Simulation summary

Experimentally, the (110) surface of GaAs (F-43m) has an ionisation energy of 5.56 eV ((110) face). zinc-blende gallium monoarsenide(110) surface (space group F-43m, no. 216) (18.3 Å slab) was studied in DFT-PBE, where its ionization energy equals 4.90 eV.
The (11-20) surface of In3Ga2P2As3 (space group R3m) (4.1 Å film) was studied in DFT-PBEsol, where its ionization energy equals 5.31 eV.
Within DFT-r2SCAN, the (010) surface of InGa4P5 (space group Cm) (7.8 Å film) is found to have an ionization energy of 5.57 eV.
Li2HCl(11-20) surface (space group R-3m, no. 166) (5.0 Å slab) was studied in DFT-PBEsol, where its ionization energy equals 5.02 eV.
A sheet of SbInSe2Te was studied in DFT-HSE06 (remark: doubtful), where its ionization energy equals 4.99 eV.
Within HSE06@PBE, a sheet of γ-indium(II) selenide (space group R3m, no. 160) (N = 2 layers) is found to have an ionization energy of 5.99 eV.
Within DFT (LDA), the (0001) face of gallium aluminum oxide GaAlO3 (space group R-3, no. 148) (8.8 Å slab) is found to have an ionization energy of 7.03 eV.
A sheet of BiSbS3 (space group R3m) (1 layer) was studied in PBE+D3 (remark: doubtful), where its ionization energy equals 6.05 eV.
Within DFT-HSE06, CuPt-ordered InGaAs2(11-20) surface (12.5 Å slab) is found to have an ionization energy of 5.26 eV.
A sheet of Bi3SbO2S4 was studied in DFT-PBEsol (remark: doubtful), where its ionization energy equals 5.36 eV.
A sheet of HfSSe was studied in DFT-HSE06 (remark: doubtful), where its ionization energy equals 6.39 eV.
Within PBE+D3, GaAlPSb(11-20) surface (space group R3m, no. 160) (4.1 Å slab) is found to have an ionization energy of 5.36 eV.
A sheet of Ga2TeSe (space group P3m1, no. 156) (N = 3 layers) was studied in PBEsol+D3(BJ) (remark: doubtful), where its ionization energy equals 4.44 eV.
In experiments on WS2 (R3m), the ionisation energy is 5.74 eV (film, 1 layer). Within DFT-PBE, a sheet of rhombohedral tungsten(IV) sulfide (N = 5 layers) (remark: doubtful) is found to have an ionization energy of 4.83 eV.
Within r2SCAN+D3(BJ), Ga3Al2P2As3(100) surface (space group Imm2, no. 44) (8.0 Å slab) is found to have an ionization energy of 5.58 eV.
Cd2HgS2Se(010) surface (space group Cm, no. 8) (6.2 Å slab) was studied in DFT-PBE, where its ionization energy equals 5.67 eV.
Experimentally, TiO2 (anatase, I41/amd) has an ionisation energy of 7.3 eV (valence band maximum relative to vacuum). The (10-11) face of titanium(IV) oxide (TiO2) (space group P6_222, no. 180) (3.9 Å slab) was studied in DFT-PBE, where its ionization energy equals 7.43 eV.
A sheet of SnGeSSe3 (space group Cm) (2 layers) was studied in HSE06@PBE (remark: doubtful), where its ionization energy equals 6.44 eV.
A sheet of MoTe2 was studied in LAK, where its ionization energy equals 4.84 eV.
The (010) surface of Na2Zn2S3 (space group P21/c) (3.5 Å film) was studied in HSE06@PBE, where its ionization energy equals 5.57 eV.
Within HSE06@PBE, K2ClI(11-20) surface (space group R-3m, no. 166) (6.8 Å slab) is found to have an ionization energy of 6.00 eV.
Within DFT-PBE, a sheet of ZrSSe is found to have an ionization energy of 5.84 eV.
Within LAK, CaGaGeH(11-20) surface (space group P3m1, no. 156) (4.2 Å slab) is found to have an ionization energy of 4.15 eV.
A sheet of germanium disulphide (GeS2) (space group P4_2/nmc, no. 137) (N = 2 layers) was studied in DFT (LDA), where its ionization energy equals 5.77 eV.
Within revPBE, tetragonal hafnium(IV) oxide(100) surface (8.8 Å slab) is found to have an ionization energy of 4.87 eV.
InBiGaAlSb4(100) surface (space group I-4, no. 82) (12.8 Å slab) was studied in DFT-r2SCAN, where its ionization energy equals 5.06 eV.
Within DFT-PBEsol, KAg2SbTe4(100) surface (space group I-42m, no. 121) (14.6 Å slab) is found to have an ionization energy of 4.12 eV.
A sheet of Hf2ZrS2Se4 (space group Cm, no. 8) (number of layers: 1) was studied in DFT (LDA), where its ionization energy equals 5.96 eV.
Within HSE06@PBE, the (11-20) face of gallium aluminum phosphide GaAlP2 (space group R3m, no. 160) (3.9 Å slab) is found to have an ionization energy of 6.28 eV.
The (100) face of calcium strontium oxide CaSrO4 (space group I422, no. 97) (12.1 Å slab) was studied in DFT-PBEsol, where its ionization energy equals 3.75 eV.
A (11-20) film of CaMg2Bi2 (about 10 Å thick) was studied in DFT-HSE06, where its ionization energy equals 4.38 eV.
Measurements on InSb (F-43m) find an ionisation energy of 4.77 eV. Within PBE+D3, wurtzite indium monoantimonide(11-20) surface (4.7 Å slab) is found to have an ionization energy of 4.95 eV.